First-principles data

Calculations on ordered MnZr₀.₅Ti₀.₅O₃ (R3) with MACE-MPA-0 (machine-learned potential) yield a shear modulus (Hill average) of 48.95 GPa, a Young's modulus (Hill average) of 132.4 GPa, an elastic constant C11 of 254.8 GPa, an elastic constant C12 of 139.2 GPa, an elastic constant C13 of 96.94 GPa and an elastic constant C33 of 196.8 GPa. With PBE, we obtain for TaSiC₂ (P3m1) a formation energy of -0.04 eV per atom. With LDA, we obtain for Hf3ZrO8 (Amm2) (-0.8% uniaxial strain along [010]) (remark: doubtful: it includes the strain energy of another functional's geometry) an energy relative to the unstrained cell of -0.084 meV/atom. Calculations on M'-type GdTaO₄ with PBEsol yield a volume of 12.5 Å³ per atom. In the lab, it shows a volume of 12.61 Å³/atom (diffraction). With r2SCAN+SOC, we obtain for rock-salt ScN (Fm-3m) a shear modulus (Hill average) of 169.0 GPa, a Young's modulus (Hill average) of 401.7 GPa, an elastic constant C11 of 423.1 GPa, an elastic constant C12 of 110.8 GPa and an elastic constant C44 of 178.2 GPa. Calculations on Ti₂MoRu₃ (P4/mmm) with PET-OMAD-S (machine-learned potential) yield a lowest optical phonon at the zone centre (negative if imaginary) of 109.7 cm⁻¹. With PBE, we obtain for ordered Hf₀.₂₅Zr₀.₇₅Si₀.₇₅Ge₀.₂₅ (Pm) a volume of 17.9 Å³ per atom. With PBEsol, we obtain for CdZnTe2 (P3m1) (at 6 GPa) a lattice constant a of 4.254 Å, a lattice constant c of 7.122 Å, a density of 6.443 g/cm³, a mean distance to the nearest neighbour of 2.591 Å, a shortest distance from Cd to its first shell of neighbours of 2.694 Å and a longest distance from Cd to its first shell of neighbours of 2.698 Å. Calculations on Pd₂Si (P6₃/mmc) (under 20 GPa) with PBEsol yield a volume of 12.8 Å³ per atom. As measured, Pd2Si (P-62m) at ambient pressure has a volume of 13.94 Å³/atom (diffraction). With LDA, we obtain for Pb2TiTaO6 (P4/mmm) (+0.5% uniaxial strain along [100]) (remark: doubtful) a net magnetic moment of 0.00 μB per atom. With PET-OMAD-S (machine-learned potential), we obtain for 4H-SiC (initial structure: P63mc, variant 1) a volume of 10.4 Å³ per atom. In experiments on SiC (R3m), the volume is 10.33 Å³/atom (diffraction). Calculations on a sheet of GeSSe (on the lattice of SnSSe) with LDA yield a mean distance to the nearest neighbour of 2.483 Å, a height between the outermost atoms of 2.889 Å and a mean distance from the Ge site to its 6 nearest neighbours of 2.533 Å.